DFT results

Q: What does LDA give for the (100) Al2CoNi surface [P21, monoclinic] (13.7 Å thick film)?
A: The calculated band gap is 0.00 eV.

Task: estimate the LDA result for CrTaTe4 [Pmn21, orthorhombic].
Answer: magnetic moment per atom 0.45 μB per atom

Q: What does PBEsol give for tungsten at the niobium position (W_Nb) in Li2NbO6Ta [R3, rhombohedral] (1 out of 4) (remark: doubtful)?
A: The total spin moment per cell is 0.333 μ_B and the largest on-site spin moment is 0.168 μ_B.

Q: What does r2SCAN+rVV10 give for MoPtS3Se [Pm, monoclinic]?
A: The magnetic moment per atom is 0.01 μB per atom.

Q: What does PBE give for the (001) surface of TlCl (thallous chloride) [Fm-3m, cubic] (16.3 Å thick film)?
A: The calculated band gap is 2.71 eV.
Measurements on bulk TlCl (Pm-3m) find a band gap of 3.22 eV (indirect).

Task: estimate the PBE result for a neutral aluminum vacancy (V_Al) (next to 8 Al, 3 Nb and 1 Ta) in ordered Ta0.5Nb0.5Al3 [C2/m, monoclinic] (vs. pure elements, 24 atoms/cell) (remark: doubtful: it includes the strain energy of another functional's geometry).
Answer: formation energy 2.59 eV

Q: What does PBE give for the (10-10) 4H-carborundum surface (10.7 Å thick hydrogen-passivated film)?
A: The EA is 2.42 eV.

Task: estimate the PBEsol result for KO8RbTc2 [I-4, tetragonal].
Answer: formation energy per atom -1.81 eV atom⁻¹

Q: What does HSE03 give for a neutral boron self-interstitial (B_i) in cristobalite-type boron orthophosphate (30 atoms/cell)?
A: The calculated widest gap in the density of states around EF is 2.707 eV, the calculated ε(lowest unoccupied) − ε(highest occupied) is 2.004 eV, the total spin moment per cell is 1 μ_B and the largest on-site spin moment is 0.385 μ_B.

Q: What does TPSS give for the (100) BrClTi surface [P4/nmm, tetragonal] (11.5 Å thick film)?
A: The ionization energy is 4.66 eV.

Task: estimate the PBE result for Ge substituting for N in cubic Hf3N4 [I-43d] (1 in 16).
Answer: calculated widest gap in the density of states around EF 0.467 eV and calculated ε(lowest unoccupied) − ε(highest occupied) 0.000 eV
In the lab, undoped Hf3N4 (I-43d) shows a band gap of 2.05 eV (soft X-ray absorption and emission spectroscopy).

Q: What does PBE+D3(BJ) give for BCu2GaSe4 [I-4, tetragonal]?
A: The bulk modulus K is 79 GPa.

Q: What does PBE+D3(BJ) give for Ge2N2O [Cmc21, orthorhombic] (remark: doubtful: it includes the strain energy of another functional's geometry)?
A: The formation energy per atom is -0.55 eV atom⁻¹.

Task: estimate the LDA result for the (10-10) surface of InTe (indium(II) telluride) [P63/mmc, hexagonal] (3.7 Å thick film) (remark: doubtful: it includes the strain energy of another functional's geometry).
Answer: specific surface energy 0.43 J/m^2

Task: estimate the SCAN result for a neutral gallium vacancy (V_Ga) (4-fold site) in CGa2S [R3m, rhombohedral] (28 atoms/cell) (remark: doubtful: the moment doesn't fit the electron count, so bands are partly filled on this k-mesh).
Answer: total spin moment per cell 1.123 μ_B and largest on-site spin moment 0.293 μ_B

Task: estimate the PBE result for the (110) rock-salt zirconium mononitride surface [Fm-3m, cubic] (9.7 Å thick film) (remark: doubtful: it includes the strain energy of another functional's geometry).
Answer: specific surface energy 2.56 J/m^2

Task: estimate the PBE result for L21 AgAuZn2.
Answer: near-Fermi-level density of states (DOS, window half-width ≈ 0.4 eV) 0.253 states/eV per atom

Q: What does r2SCAN give for O substituting for N (next to 3 Hf, 2 Ti and 1 Zr) in Hf2ZrTiN4 [P2/m] (12.5% O)?
A: The unit-cell parameter a is 5.486 Å, the lattice constant b is 3.179 Å, the lattice constant c is 5.492 Å, the average distance from the dopant site to its 6 nearest neighbors is 2.352 Å and the ΔV/V (per-atom volumes) is 0.664 %.

Task: estimate the PBEsol result for a slab cut parallel to the (10-10) plane of ordered Ta0.5Nb0.5C (~8 Å thick, outermost C replaced by Si).
Answer: work function Φ 4.99 eV

Q: What does vdW-DF-cx give for the (001) Ir2Pd3 surface [Immm, orthorhombic] (20.3 Å thick film)?
A: The calculated band gap is 0.00 eV.

Q: What does PBE give for a neutral nickel self-interstitial (Ni_i) in CoNi3Si8 [Pm-3m, cubic] (vs. pure elements, 24 atoms/cell) (remark: doubtful: it includes the strain energy of another functional's geometry)?
A: The formation energy is 1.00 eV.

Q: What does r2SCAN give for ScSn3 [P63/mmc, hexagonal]?
A: The unit-cell parameter a is 6.300 Å and the lattice constant c is 5.730 Å.

Q: What does WC give for CHfNW [P3m1, trigonal]?
A: The near-Fermi-level density of states (DOS, window half-width ≈ 0.4 eV) is 0.375 states/eV per atom.

Task: estimate the PBE result for the (110) Al2Ga2N3P surface [Fmm2, orthorhombic] (9.5 Å thick film).
Answer: specific surface energy 1.74 J/m^2